Calculated properties

PET-OMat-S (machine-learned potential) gives tetragonal BeCdSn$_2$Bi$_4$ (space group #82) an atomic volume of 36 A^3/atom.
DFT-PBEsol gives rhombohedral MgTe (space group #160) an atomic volume of 33 A^3/atom. In the lab, MgTe (P63mc) shows a volume of 32.42 Å³/atom (diffraction).
DFT-HSE06 gives monoclinic Pd$_3$TeS$_3$Se$_2$ (space group #8) an atomic volume of 20 A^3/atom.
CHGNet 0.3.0 (machine-learned potential) predicts that VGaO3 (space group R-3) has an atomic volume of 10 A^3/atom.
TM predicts that monoclinic Sr$_4$GeSeI$_2$ (space group #10) has an atomic volume of 36 A^3/atom.
MACE-MPA-0 (machine-learned potential) predicts that InFeNAs (space group R3m) has an atomic volume of 17 A^3/atom.
SevenNet-l3i5 (machine-learned potential) predicts that orthorhombic BeZnS$_2$ (space group #31) has an atomic volume of 17 A^3/atom.
DFT-r2SCAN gives TiMoCu2Ge4 (space group P4mm) an atomic volume of 15 A^3/atom.
r²SCAN+D3(BJ) gives tetragonal GeS2 (space group I-42d) an atomic volume of 23 A^3/atom. As measured, it has a volume of 22.88 Å³/atom (diffraction).
r²SCAN+D3(BJ) predicts that monoclinic GaSbSeTe$_2$ (space group #12) has an atomic volume of 31 A^3/atom.
mBEEF gives tetragonal Pt$_2$CdGa (space group #123) an atomic volume of 16 A^3/atom.
r²SCAN-L gives tetragonal NaZnAsO$_4$ (space group #82) an atomic volume of 15 A^3/atom.
DFT-HSE06 gives monoclinic HgPb$_2$Cl$_4$ (space group #12) an atomic volume of 40 A^3/atom.
r²SCAN+rVV10 predicts that trigonal NbPd$_2$P$_2$ (space group #164) has an atomic volume of 16 A^3/atom.
OFR2 gives cubic MgScCu$_4$ (space group #216) (-2% axial strain in the [111] direction) an atomic volume of 14 A^3/atom.
DFT-r2SCAN predicts that Fe3Ti2Si (space group P-3m1) has an atomic volume of 12 A^3/atom.
PET-OMAD-S+D3(BJ) (machine-learned potential) predicts that Ba4Se2BrCl3 (space group Cm) has an atomic volume of 32 A^3/atom.
HSE12s predicts that tetragonal HfIr (space group #123) has an atomic volume of 17 A^3/atom.
PET-MAD-S 1.6 (machine-learned potential) gives orthorhombic RaMg$_2$S$_2$O (space group #71) an atomic volume of 21 A^3/atom.
DFT-PBEsol predicts that In3Se2S2 (space group C2/m) (-1.5% biaxial strain in the (001) plane) has an atomic volume of 23 A^3/atom.
OFR2 predicts that cubic Nb$_3$Ru (space group #225) has an atomic volume of 16 A^3/atom.
PET-MAD-S 1.6 (machine-learned potential) gives orthorhombic Cd$_2$Mg$_2$STe$_3$ (space group #38) an atomic volume of 32 A^3/atom.
DFT-HSE06 predicts that cubic CoPt$_3$ (space group #221) ((001) in-plane biaxial strain of -3%) has an atomic volume of 14 A^3/atom. In experiments on unstrained CoPt3 (Pm-3m), the volume is 14.06 Å³/atom (diffraction).
DFT-r2SCAN gives trigonal Li$_3$Lu$_2$ScS$_6$ (space group #162) an atomic volume of 19 A^3/atom.
N12 gives full-Heusler Co$_2$MnGa ((111) in-plane biaxial strain of +2%) an atomic volume of 12 A^3/atom.
r²SCAN+D3(BJ) gives rhombohedral BiTlSe$_3$ (space group #160) an atomic volume of 28 A^3/atom.
r²SCAN+rVV10 gives hexagonal LuAuO$_2$ (space group #194) an atomic volume of 15 A^3/atom.
PET-OMat-S+D3(BJ) (machine-learned potential) gives tetragonal MnZn$_3$Te$_4$ (space group #111) ((110) in-plane biaxial strain of -0.8%) an atomic volume of 28 A^3/atom.
DFT-PBEsol predicts that tetragonal BSi$_2$Sb (space group #122) has an atomic volume of 18 A^3/atom.
DFT-PBEsol predicts that monoclinic KHBrI (space group #6) has an atomic volume of 37 A^3/atom.
PET-OMAD-S (machine-learned potential) gives ScCoC2 (space group Amm2) an atomic volume of 10 A^3/atom.
DFT-PBEsol gives stannite Cu$_2$HgSnS$_4$ ((001) in-plane biaxial strain of +0.75%) an atomic volume of 21 A^3/atom.